Task: estimate the PBEsol result for Mn5 Pd1 [Amm2].
Answer: ΔEf 0.0 eV atom⁻¹

Task: estimate the HSE03 result for Ga1 Hf3 Mn1 Sb2 Zr2 [Amm2] (collinear AFM, moments changing sign from one (001) plane to the next).
Answer: volume 22 Å³ per atom

Task: estimate the HSE06 result for Ca2 O5 Ti2 [P4/mmm].
Answer: volume 12 Å³ per atom

Task: estimate the PBEsol+DMFT result for As4 Ti1 Zr3 [P3m1].
Answer: largest long-lived d-shell local moment in the paramagnetic state 0.140 Bohr magnetons, largest equal-time local magnetic moment of any d shell 1.617 Bohr magnetons and QP mass enhancement 1.074

Task: estimate the PBEsol result for MnP-type zirconium monotelluride [Pnma] (shear strain of +4.5% between the [010] and [001] directions).
Answer: calculated band gap Eg 0.0 eV

Task: estimate the PET-MAD-S 1.6 (machine-learned potential) result for Ga1 Mg1 S1 Sc1 Se2 Te1 [P1].
Answer: Voigt–Reuss–Hill shear modulus 13.93 GPa, Young's modulus (Voigt–Reuss–Hill average) 36.45 GPa, Poisson's ratio from the Hill-averaged bulk and shear moduli 0.308, polycrystalline longitudinal sound velocity 3.616 km/s, transverse elastic wave velocity in the polycrystal 1.904 km/s and ΘD (elastic) 208.3 K

Q: What does LDA give for Mg1 O1 Sc2 Zr1 [P4/mmm]?
A: The average DOS within approximately ±0.2 eV of the Fermi level is 0.617 states/eV per atom.

Task: estimate the PET-OMat-S (machine-learned potential) result for NaLi2AcBi2 [P-3m1].
Answer: min. optical phonon freq. at Γ (imag. as negative) 62.35 cm⁻¹

Q: What does PBEsol give for Co3 Hg1 Zn2 Zr3 [Ama2] (67% unlike-species pairs, Pm ordering)?
A: The ΔEf is -0.3 eV atom⁻¹.

Q: What does r²SCAN give for BT2 [C2/m] (P = 8 GPa)?
A: The unit cell dimension a is 16.73 Å, the unit-cell edge length b is 3.861 Å, the lattice constant c is 9.231 Å, the crystallographic density Dx is 5.372 g cm⁻³, the average nearest-neighbour interatomic distance is 1.959 Å and the shortest O–neighbor distance in the first coordination shell is 1.723 Å.
In the lab, BaTi2O5 (monoclinic, C2) at ambient pressure shows a density of 5.2 g/cm³ (single crystal).

Q: What does MACE-MPA-0 (machine-learned potential) give for Co1 Ni1 Rh1 V1 [Pmmm]?
A: The volume is 12 Å³ per atom.

Q: What does WC give for Nb1 P2 Si2 Zr1 [P4mm]?
A: The average DOS within approximately ±0.2 eV of the Fermi level is 0.248 states/eV per atom.

Q: What does PET-MAD-S 1.6 (machine-learned potential) give for C1 Ge4 Si1 [P3m1]?
A: The volume is 18 Å³ per atom.

Q: What does MACE-MPA-0 (machine-learned potential) give for CaIn5O8 [F-43m]?
A: The Voigt–Reuss–Hill shear modulus is 38.29 GPa, the Young's modulus (Voigt–Reuss–Hill average) is 103.0 GPa, the second-order elastic constant C11 is 148.2 GPa, the second-order elastic constant C12 is 92.96 GPa, the second-order elastic constant C44 is 47.67 GPa and the Poisson's ratio from the Hill-averaged bulk and shear moduli is 0.346.

Task: estimate the WC result for rutile lead(IV) oxide (+2% equibiaxial strain in (001)).
Answer: volume 14 Å³ per atom
Experimentally, unstrained PbO2 (P42/mnm) has a volume of 13.88 Å³/atom (diffraction).

Q: What does HSE06 give for Hg1 K2 Si1 Te4 [P42/mcm] (0% unlike-species pairs, P-42m ordering)?
A: The ΔEf is -0.5 eV atom⁻¹.